First-principles data

| formula | space group | system | functional | calculated bandgap [eV] | experiment |
|---|---|---|---|---|---|
| Cd₃Zn₂S₄Se | R3m | -0.5% uniaxial strain along [11-20] | PBE0+SOC | 2.25 | - |
| MnAu₄ | I4/m | - | r²SCAN+SOC | 0.00 | - |
| ScAs₃Te₆ | R3m | - | DFT-LDA | 0.50 | - |
| SO₂ (sulfur dioxide) | Aea2 | at 3 GPa | HSE06+D3 | 3.93 | - |
| BaCaZnTe3 | Cmcm | - | HSE06 hybrid DFT | 2.12 | - |
| GaBP2 | R3m | +2% biaxial strain in the (0001) plane | r²SCAN50 | 3.54 | - |
| CaAuAgIn | F-43m | - | HSE06 hybrid DFT | 0.00 | - |
| Ba₂OsO₆ | P-3m1 | - | sX-LDA | 1.53 | - |
| rucklidgeite (PbBi₂Te₄) | - | - | HSE06 hybrid DFT | 0.99 | band gap = 0.23 eV (an indirect gap, at 17 K, by angle-resolved photoemission, on a single crystal) |
| AlB3P4 | Cm | +0.8% biaxial strain in the (010) plane | HSE06 hybrid DFT | 1.17 | - |
| CsScGeBr6 | P312 | at 2 GPa | MS2 | 2.73 | - |
| Zr₃S₂Se₄ | P-3m1 | - | rVV10 | 0.25 | - |
| HfZr3B4 | Cm | - | optB88-vdW | 0.00 | - |
| W₃Rh | Fm-3m | - | GGA-PBEsol | 0.00 | - |
| TaNb₂N | Cmmm | on the lattice of TaCr2N | GGA-PBEsol | 0.00 | - |
| In6LuScO2 | Fm-3m | on the lattice of Y6LuScO2 | HSEsol | 0.00 | - |
| BaPdO3 | P63mc | - | evGW0@r²SCAN | 3.64 | - |
| La2ZnSi | Fm-3m | - | MS0 | 0.00 | - |
| Ti₄GaSiC₂ | P-6m2 | - | HSE06 hybrid DFT | 0.00 | - |
| AgIn2 | Fm-3m | - | BEEF-vdW | 0.00 | AgIn2 (C16, I4/mcm): band gap = 0 eV (a metal, no gap) |
| VFe₄AlSi₂ | R-3m | - | HISS | 1.71 | - |
| CaPb₂Te₃ | Immm | - | WC | 1.09 | - |
| Na₂AuCoO₄ | Cm | +0.75% biaxial strain in the (100) plane | r2SCAN meta-GGA | 1.53 | - |
| BaCaMgTe₃ | Cmcm | +3% biaxial strain in the (100) plane, other dimensions held | r2SCAN meta-GGA | 2.05 | - |